DFT results

L10 MnPt
functional: HSE06
density of electronic states g(E) within roughly 0.4 eV on either side of the Fermi level: 0.241 states/eV per atom
largest normal-mode wavenumber at the simulation cell's Brillouin-zone center: 226.8 cm⁻¹
highest spin moment of any atom: 4.406 Bohr magnetons
experiment: ordered moment 4.3 μB (powder, for Mn, 295 K, neutron diffraction)

RuGe (Pnma)
functional: r2SCAN+rVV10
density of electronic states g(E) within roughly 0.4 eV on either side of the Fermi level: 0.732 states/eV per atom

ordered AlSnSe0.5S1.5 (Fmm2, #42)
functional: r2SCAN
density of electronic states g(E) within roughly 0.4 eV on either side of the Fermi level: 0.272 states/eV per atom
largest normal-mode wavenumber at the simulation cell's Brillouin-zone center: 477.1 cm⁻¹
formation energy referenced to the I4/mcm phases of AlSnS2 and AlSnSe2: -0.791 meV atom⁻¹

Zr4ZnGa (I422, #97)
functional: PBEsol
density of electronic states g(E) within roughly 0.4 eV on either side of the Fermi level: 0.945 states/eV per atom

TiRu5 (Amm2, #38)
functional: AM05
density of electronic states g(E) within roughly 0.4 eV on either side of the Fermi level: 1.118 states/eV per atom

Zr2HfNbSe8 (C2/m, #12), (100)-plane biaxial strain: -1%
functional: optB86b-vdW
density of electronic states g(E) within roughly 0.4 eV on either side of the Fermi level: 0.352 states/eV per atom

In4NSbAs2 (Pm, #6)
functional: vdW-DF-cx
density of electronic states g(E) within roughly 0.4 eV on either side of the Fermi level: 0.140 states/eV per atom
formation energy referenced to the Pmm2 phases of In4NAs3 and In4NSb3: 17.64 meV atom⁻¹

W3Li2 (I4/mmm, #139)
functional: HSE06
density of electronic states g(E) within roughly 0.4 eV on either side of the Fermi level: 0.647 states/eV per atom
largest normal-mode wavenumber at the simulation cell's Brillouin-zone center: 435.0 cm⁻¹

ZrPb2 (P21/m)
functional: LDA
density of electronic states g(E) within roughly 0.4 eV on either side of the Fermi level: 0.442 states/eV per atom

Mo2Si (I4/mcm, #140)
functional: r2SCAN
density of electronic states g(E) within roughly 0.4 eV on either side of the Fermi level: 0.697 states/eV per atom

ordered CaMnSn0.75Ge0.25 (I4mm, #107)
functional: PBEsol
remark: not the ground state
density of electronic states g(E) within roughly 0.4 eV on either side of the Fermi level: 0.822 states/eV per atom
spin polarization near the Fermi level: -13.70 %
VRH shear modulus G: 26.11 GPa
VRH Young's modulus: 66.46 GPa
elastic stiffness c11: 79.71 GPa
elastic stiffness c12: 29.41 GPa

ordered CdGe0.5Sn1.5Se3 (C2/m, #12)
functional: rev-vdW-DF2
density of electronic states g(E) within roughly 0.4 eV on either side of the Fermi level: 0.166 states/eV per atom
largest normal-mode wavenumber at the simulation cell's Brillouin-zone center: 146.4 cm⁻¹